Simulation summary

Task: estimate the PBE0 result for TiSiO4 (space group P2) (+2.25% uniaxial strain along [010], other dimensions held).
Answer: theoretical minimum direct band gap 6.454 eV

Task: estimate the PW91 result for Ge2 Nb1 Si6 Ti2 Zr1 (space group C222) (+0.8% (010) biaxial strain).
Answer: D(E) averaged from about 0.4 eV below to about 0.4 eV above E_F 0.295 states/eV per atom

Q: What does AM05 give for MgCo2O4 (space group Fd-3m)?
A: The theoretical band gap E_g is 0.70 eV.

Task: estimate the PBE0@PBE result for As2 B5 P3 (space group Imm2).
Answer: theoretical minimum direct band gap 2.669 eV

Q: What does revPBE give for ordered Sr₀.₅Ba₀.₅TiO₃ (space group Amm2)?
A: The E_f is -3.12 eV per atom.

Task: estimate the PBEsol result for alpha-PbO2-type GeO2 (space group Pbcn) (remark: doubtful: it includes the strain energy of another functional's geometry).
Answer: energy relative to the P3221 phase -110.5 meV/atom

Task: estimate the LDA result for Ge1 Re1 Se4 (space group P3m1) (under 1.5 GPa).
Answer: D(E) averaged from about 0.2 eV below to about 0.2 eV above E_F 0.692 states/eV per atom, electron spin polarization in an energy window around E_F 38.61 % and maximum local spin moment 0.518 μB

Task: estimate the LDA result for boron phosphide (space group R-3m).
Answer: single-crystal elastic constant C33 417.2 GPa and single-crystal elastic constant C44 144.6 GPa

Task: estimate the LDA result for carbon dioxide (space group P6₃/mmc) (remark: doubtful).
Answer: harmonic average of the effective mass of holes over crystal directions 1.249 m_e

Task: estimate the mBJ result for ordered Cd₀.₅Zn₀.₅Te (space group P3m1).
Answer: harmonic average of the effective mass of holes over crystal directions 0.382 m_e

Task: estimate the PBEsol result for rutile iron(II) fluoride (+2% (001) biaxial strain).
Answer: maximum local spin moment 3.439 μB
As measured, unstrained FeF2 (rutile, P42/mnm) has an ordered moment of 3.93 μB (single crystal, for Fe, high-energy nonresonant magnetic x-ray diffraction).

Q: What does PBEsol give for HgZnAsBr (space group R3m) (on the lattice of CdZnAsBr)?
A: The D(E) averaged from about 0.2 eV below to about 0.2 eV above E_F is 0.138 states/eV per atom.

Task: estimate the r2SCAN result for Ge1 O4 Ti1 (space group P312) (-0.5% (0001) biaxial strain).
Answer: (0001) out-of-plane strain 0.119 %

Task: estimate the r²SCAN+rVV10 result for C1 Pb1 Sn1 Ti1 (space group P3m1).
Answer: D(E) averaged from about 0.4 eV below to about 0.4 eV above E_F 0.460 states/eV per atom

Task: estimate the PBE result for C1 Nb1 V1 (space group P3m1).
Answer: volume 12.6 Å³ per atom

Q: What does PBE give for Ga3PAs2 (space group I-4m2)?
A: The single-crystal elastic constant C33 is 107.1 GPa, the single-crystal elastic constant C44 is 54.95 GPa, the VRH Poisson's ratio is 0.227, the Vickers hardness predicted by an empirical model is 6.635 GPa, the polycrystalline longitudinal sound velocity is 5.117 km/s and the S-wave velocity of the polycrystalline material is 3.042 km/s.